tetragonal InLiZnS2 [I-4m2] by DFT (PBEsol) → volume per atom 19.6 Å3/atom
orthorhombic CdZnSeTe [Pmm2] by PET-OMat-S (machine-learned potential) → volume per atom 29.7 Å3/atom
rhombohedral Sc4Al3N7 [R3m] by DFT (PBEsol) → volume per atom 10.0 Å3/atom
monoclinic magnesium metagermanate (MgGeO3) [C2/m], +3% (001) biaxial strain by SevenNet-l3i5 (machine-learned potential) → volume per atom 10.9 Å3/atom [experiment: unstrained MgGeO3 (C2/c): volume = 10.88 Å³/atom (293 K, diffraction)]
orthorhombic Al3B4N6P [Imm2], +3% (100) biaxial strain by DFT (PBE) → volume per atom 9.0 Å3/atom
zinc blende cadmium(II) sulfide [F-43m], P = 2 GPa by DFT (LDA) → volume per atom 23.1 Å3/atom [experiment: CdS (F-43m) at ambient pressure: volume = 24.81 Å³/atom (diffraction)]
orthorhombic InCuS [Pma2] by rVV10 → volume per atom 24.4 Å3/atom
orthorhombic Sn3PbSeS3 [Immm] by DFT (r2SCAN) → volume per atom 25.7 Å3/atom
tetragonal SrHfO3 [I4/mcm] by vdW-DF-C09 → volume per atom 13.5 Å3/atom
LiPSe2 [Cm] by DFT (PBE) → volume per atom 20.9 Å3/atom
BaSc2TiO6 [R32], at 10 GPa by DFT (PBEsol) → volume per atom 12.1 Å3/atom
HfSi3O8 [P2] by PET-OMat-S (machine-learned potential) → volume per atom 8.9 Å3/atom
Co2PdNiGe4 [Pm], +0.75% biaxial strain in the (001) plane by DFT (PBEsol) → volume per atom 13.7 Å3/atom
tetragonal ordered Cd0.5Zn0.5Te [P-4m2], uniaxial strain ε = +1.6% along [001] by DFT (PBEsol) → volume per atom 30.8 Å3/atom
InAs [P63/mmc] by DFT (PBEsol) → volume per atom 22.9 Å3/atom [experiment: InAs (F-43m): volume = 27.79 Å³/atom (diffraction)]
trigonal ZrSiC2 [P3m1] by DFT (LDA) → volume per atom 12.8 Å3/atom
Mg3Zn2S5 [Immm], -2% uniaxial strain along [010] by PET-OMat-S (machine-learned potential) → volume per atom 17.3 Å3/atom
iridium (Ir) by DFT (PBE) → volume per atom 14.5 Å3/atom [experiment: volume = 14.15 Å³/atom (diffraction)]
Mo3Ru3P2 [Pm] by DFT (LDA) → volume per atom 13.8 Å3/atom
hexagonal Ag2GaBC2 [P-6m2] by SevenNet-0 (machine-learned potential) → volume per atom 11.9 Å3/atom
rhombohedral Mg2AsI [R3m], P = 2 GPa by DFT (PBE) → volume per atom 30.2 Å3/atom
TaVO5 [P4/nmm] by PET-MAD-S 1.6 (machine-learned potential) → volume per atom 13.2 Å3/atom [experiment: TaVO5 (Pnma): volume = 16.19 Å³/atom (diffraction)]
BeLa2Sb2Se [P-6m2] by PET-OMat-S (machine-learned potential) → volume per atom 36.4 Å3/atom
monoclinic SnGeO3 [C2/m], +1.5% (001) biaxial strain by PET-OMat-S+D3(BJ) (machine-learned potential) → volume per atom 13.9 Å3/atom